Q: What does LAK give for ZrOs2 (P63/mmc) (+1.2% biaxial strain in the (0001) plane)?
A: The density of electronic states g(E) within roughly 0.4 eV on either side of the Fermi level is 0.859 states/eV per atom.

Q: What does GGA-PBEsol give for orthorhombic NiGe?
A: The unit cell dimension a is 5.321 angstrom, the lattice constant b is 3.439 angstrom, the unit cell dimension c is 5.736 angstrom, the D_calc is 8.311 g/cm³, the mean NN distance is 2.324 angstrom and the smallest first-neighbour distance of germanium is 2.324 angstrom.
When NiGe (Pnma) is measured, a = 5.381, b = 3.428, c = 5.811 Å (on the paper's own axes).

Task: estimate the PBE+D3(BJ) result for GaAs (No. 194) (at a pressure of 8 GPa).
Answer: average volume per atom 17.4 Å³ per atom
Measurements on GaAs (F-43m) at ambient pressure find a volume of 22.59 Å³/atom (diffraction).

Task: estimate the GFN1-xTB (tight binding) result for spinel CdGa2O4 (Fd-3m) (-1% biaxial strain in the (001) plane).
Answer: strain energy 0.605 meV atom⁻¹ and mean biaxial stress (tension positive) -0.799 GPa

Q: What does GGA-PBEsol give for Ga3AlP4 (No. 8)?
A: The average volume per atom is 20.2 Å³ per atom.

Task: estimate the GGA-PBEsol result for cubic perovskite SrHfO3 (at a pressure of 8 GPa) (remark: doubtful).
Answer: harmonic mean of the directional hole effective masses 1.208 m₀

Q: What does LDA give for alpha-SnSe (No. 62) (+2.4% equibiaxial strain in (100))?
A: The harmonic mean of the directional hole effective masses is 0.290 m₀, the strain energy is 7.818 meV atom⁻¹ and the mean biaxial stress (tension positive) is 1.905 GPa.
Measurements on unstrained SnSe (orthorhombic, Pnma) find a hole mass of 0.15 m_e (density-of-states).

Task: estimate the PET-MAD-S 1.6 (machine-learned potential) result for InAlNSb (No. 25).
Answer: average volume per atom 20.7 Å³ per atom

Q: What does GGA-PBEsol give for ScInAl2O6 (No. 146) (-1% equibiaxial strain in (11-20))?
A: The minimum optical phonon frequency ω_min at the Γ point (imaginary modes negative) is 168.2 1/cm.

Q: What does GGA-PBEsol give for HfZrO4 (Cmmm) (+1.5% biaxial strain in the (001) plane, other dimensions held) (remark: doubtful)?
A: The harmonic mean of the directional hole effective masses is 2.149 m₀.

Task: estimate the GGA-PBE result for Ru2CuAl6 (No. 12) (at a pressure of 2.5 GPa).
Answer: density of electronic states g(E) within roughly 0.2 eV on either side of the Fermi level 0.217 states/eV per atom

Q: What does RPBE give for InGaAlN3 (No. 156)?
A: The average volume per atom is 13.0 Å³ per atom.